compound, space group, system, functional, result, observed
cubic ordered Mg0.125Zn0.875O, "F-43m, cubic", -, "r2SCAN, averaged at 300 K, over all directions", direction-averaged hole mass 1.71 m_0, -
cubic MgCu4Sn, "F-43m, cubic", -, DFT-r2SCAN, magnetic moment 0.00 Bohr magnetons per atom, -
Cu6HfTaTe7I, Cm, -, r2SCAN+rVV10, crystal density 6.94 g/cm³; E_compound − E_competing phases 35 meV per atom; crystal binding energy relative to isolated atoms 4.03 eV per atom, -
monoclinic BiIn7Sb2Te6, "C2, monoclinic", -, DFT-r2SCAN, electronic contribution to the dielectric constant from r2SCAN 11.49, -
monoclinic La3Ti2Ge4N11, "Pc, monoclinic", -, "HSE06, on the structure from r2SCAN", ion-clamped dielectric constant from the HSE06 hybrid functional 5.64, -
orthorhombic Cs4NiPdSbP3, "Amm2, orthorhombic", -, Slack's formula on r2SCAN's elastic constants, lattice thermal conductivity at 300 K from the Slack model 0.4 W/m-K, -
triclinic Si3F10, "P-1, triclinic", -, "r2SCAN with independent particles and HSE06's gap, where absorption reaches 1 per μm", optical absorption edge taken at α = 1 μm⁻¹ 2.94 eV, -
tetragonal Pt5InBi, "P4/mmm, tetragonal", -, DFT-r2SCAN, crystal density 16.94 g/cm³; E_compound − E_competing phases 56 meV per atom; crystal binding energy relative to isolated atoms 5.00 eV per atom; DOS at the Fermi level 0.32 per eV per atom, -
trigonal Zr4MoGe3, "P-31m, trigonal", -, DFT-PBEsol, "electrical resistivity due to phonon scattering at 300 K along the least resistive direction 62.60 micro-ohm cm; ratio of the resistivity along the least conductive direction to that along the most conductive 2.36; resistivity due to phonon scattering at 77 K, calculated with Ziman's formula 15.62 micro-ohm cm; phonon-limited TCR at 300 K 0.363 % per K; electron mean free time in the Drude model at 300 K 10.3 fs; Drude plasma frequency ω_p from PBEsol 2.17 eV", -
MnTiO3, Pnma, (121) surface, r2SCAN+U, surface energy γ 1.21 J/m2, -
Ga3AsS3, P63mc, -, DD-RSH-CAM with spin-orbit coupling, "calculated bandgap difference (lowest direct − fundamental, DD-RSH-CAM) 0.30 eV", -
monoclinic vanadium(V) oxide, "C2, monoclinic", -, DFT-r2SCAN, electronic dielectric constant 6.98, V2O5 (Pmmn): electronic permittivity = 4
hexagonal CuAl4O8H3, "P-6m2, hexagonal", -, DFT-r2SCAN, magnetic moment 0.00 Bohr magnetons per atom, -
hexagonal CaPt2B, "P6222, hexagonal", -, r2SCAN+rVV10, bulk modulus B 152 GPa, -
cubic SiN2, "Pa-3, cubic", (1 0 0) slab, DFT-r2SCAN, IP 6.10 eV, -
tetragonal zinc tin phosphide, "P-4m2, tetragonal", "temperature: 300, grain: 20", Boltzmann equation in r2SCAN, "κ_l,avg (300 K, phonon BTE, r2SCAN) 48.24 W/m-K; lattice thermal conductivity along the least conductive direction at 300 K (BTE, r2SCAN) 44.86 W/m-K; max-to-min anisotropy ratio of the phonon thermal conductivity at 300 K from r²SCAN BTE calculations 1.11; average phonon linewidth-to-frequency ratio at 300 K from the Boltzmann transport equation with r2SCAN 0.36 %; Wigner coherence term as a fraction of the total lattice thermal conductivity at 300 K (r2SCAN, Boltzmann transport) 0.09 %; r2SCAN orientationally averaged lattice thermal conductivity κ_lat for 20 nm grains at 300 K 5.3 W/m-K", "ZnSnP2 (I-42d): thermal conductivity = 4.2 W/(m K) (polycrystal, 300 K, flash thermal diffusivity)"